Computed values

Task: estimate the r²SCAN+rVV10 result for MgNi2Sb in Fm-3m.
Answer: volume 14.1 Å³/atom
Experimentally, it has a volume of 13.84 Å³/atom (diffraction).

Q: What does an independent-particle absorption spectrum (r²SCAN+rVV10, shifted to HSE06's gap) give for ordered Ga0.5Al0.5Te in #8 (gap: HSE06, wavelength: 589, thickness: 500)?
A: The calculated height of the onset of absorption above the band gap is 0.39 eV, the spread of the onset of absorption between polarisations is 0.68 eV, the absorption coefficient at 589 nm is 0.72 per μm, the limiting solar efficiency of a film 500 nm thick is 18.5 %, the refractive index at 589 nm is 3.20 and the birefringence at 589 nm is 0.066.

Task: estimate the r²SCAN+D4 result for V2Pt3 in #25.
Answer: density 15.88 g/cm³, energy above competing phases 25 meV/atom and states at Fermi level 0.73 per eV per atom

Task: estimate the DFT-r2SCAN result for ZnFe4N5 in I-4.
Answer: net moment 0.00 μB/atom

Task: estimate the DFT-r2SCAN result for Pb2TcO4 in P42/mbc.
Answer: volume 16.8 Å³/atom

Q: What does DFT-r2SCAN give for MgTiTeO6 in #102?
A: The energy of formation is -2.31 eV/atom.

Task: estimate the r²SCAN+rVV10 result for ordered W0.5Mo0.5O3 in #26.
Answer: calculated band gap 1.88 eV

Task: estimate the DFT-r2SCAN result for CaCuO2 in Cmcm.
Answer: density 4.52 g/cm³, energy above competing phases 18 meV/atom and cohesive energy 4.91 eV/atom

Q: What does r²SCAN+D4 give for PI4Cl3 in P-1?
A: The net moment is 0.00 μB/atom.

Q: What does DFT-PBE give for TmRhIn in #189?
A: The bulk modulus is 102 GPa.

Q: What does r²SCAN+U+rVV10 give for BaVCl3 in #11?
A: The density is 3.88 g/cm³ and the energy above competing phases is 321 meV/atom.

Q: What does r²SCAN+rVV10 give for BaSn3S4 in #6?
A: The energy of formation is -1.00 eV/atom.